DFT results

Ga8Te3Se2S3 [P4mm]
functional: LDA
remark: doubtful: it includes the strain energy of another functional's geometry
ΔH$_f$: -0.1 eV per atom

Ga$_2$AlN$_3$ [#119]
functional: PBE
Debye temperature from elastic constants: 677.8 K

Ba$_3$WO$_6$ (tribarium tungstate) [#148]
functional: rSCAN
remark: doubtful
reciprocal of the direction-averaged inverse hole effective mass: 3.741 mₑ

FeZnSi$_2$O$_6$ [#15]
functional: PBE+U
V/N: 12 A^3/atom

W3MoSe8 [Imm2], -4.5% biaxial strain in the (010) plane
functional: GFN1-xTB (tight binding)
remark: doubtful
reciprocal of the direction-averaged inverse hole effective mass: 0.837 mₑ

Fe$_3$AuNi$_8$ [#47]
functional: EAM (force field)
G$_{VRH}$: 57.48 GPa
VRH-averaged elastic modulus E: 152.8 GPa
VRH Poisson's ratio: 0.330
longitudinal sound speed in the polycrystalline material: 4.759 km s⁻¹
aggregate shear-wave velocity V$_S$: 2.400 km s⁻¹
Debye temperature from elastic constants: 354.3 K

face-centered cubic titanium
functional: PBEsol
V/N: 17 A^3/atom
expt.: Ti (P63/mmc): volume 17.64 Å³/atom (diffraction)

Al3PAs2 [Imm2]
functional: r2SCAN
density: 3.288 g cm⁻³
average distance from each atom to its closest neighbor: 2.401 Å
lattice parameter along the a axis: 3.965 Å
b-axis lattice constant: 11.89 Å
unit-cell parameter c: 5.606 Å
average nearest-neighbor distance at the 4-coordinate Al site: 2.428 Å

2H-silicon carbide
functional: PBEsol
V/N: 10 A^3/atom
expt.: volume 10.34 Å³/atom (diffraction)

Rb$_2$FCl [#123]
functional: PBEsol
remark: doubtful
reciprocal of the direction-averaged inverse hole effective mass: 4.177 mₑ

Hg$_2$CrO$_4$, 2D form
functional: PBE
remark: doubtful
computed bandgap: 1.9 eV

InHgO [#123], at the lattice parameters of InNaO
functional: MS2
mean density of states in a window of roughly ±0.2 eV centred on E$_F$: 0.353 states/eV per atom

AlBiO$_3$ [#148], at the lattice parameters of TiBiO$_3$
functional: HSE06
computed bandgap: 2.9 eV

ZrGeTe$_4$ [#36], shear strain of +2.25% between the [100] and [001] directions
functional: PBE+D3(BJ)
E$_{strain}$: 0.915 meV/atom
shear stress: 0.465 GPa

wurtzite CdS [P63mc], -0.75% biaxial strain in the (0001) plane
functional: SevenNet-0 (machine-learned potential)
V/N: 26 A^3/atom
expt.: unstrained CdS (P63mc): volume 25.12 Å³/atom (diffraction)

HfWZr$_2$Si$_4$ [#6], under uniaxial strain of -2% in the [010] direction
functional: PET-OMAD-S (machine-learned potential)
V/N: 16 A^3/atom

ordered PbS$_{0.2}$Te$_{0.8}$ [#139], (001) biaxial strain, ε$_∥$ = +2%, ε$_⊥$ = 0
functional: AM05
remark: doubtful
reciprocal of the direction-averaged inverse hole effective mass: 0.135 mₑ

Pb$_2$Sn$_4$Se$_3$Te$_3$ [#10]
functional: PBEsol
lattice parameter along the a axis: 7.533 Å
b-axis lattice constant: 4.365 Å
unit-cell parameter c: 10.72 Å
density: 7.111 g cm⁻³
average distance from each atom to its closest neighbor: 3.040 Å
∠(a, c) of the conventional cell: 90.12 degrees

Ga3TeSeS, isolated sheet, in-plane εxx = εyy = +1.5%
functional: GLLB-SC
computed E$_g$^dir: 2.634 eV

zinc-blende HgSe [F-43m], -1.2% biaxial strain in the (111) plane
functional: LDA
minimum optical phonon frequency ω$_{min}$ at the Γ point (imaginary modes negative): 140.3 cm^-1

Sn3Ge7 [R3m], +0.75% biaxial strain in the (0001) plane
functional: GFN1-xTB (tight binding)
V/N: 27 A^3/atom

Ni$_2$AgSn [#225]
functional: optB88-vdW
D(E$_F$): 0.592 states/eV per atom
average v$_F$: 5.977 10⁵ m/s

Zr$_2$NbO$_6$ [#164]
functional: SevenNet-0 (machine-learned potential)
G$_{VRH}$: 84.22 GPa
VRH-averaged elastic modulus E: 223.2 GPa
elastic stiffness c11: 319.2 GPa
elastic stiffness c12: 142.6 GPa
elastic stiffness c13: 175.5 GPa
elastic stiffness c33: 292.4 GPa

Na$_2$PtC$_2$ [#164]
functional: PBE
B$_0$: 51 GPa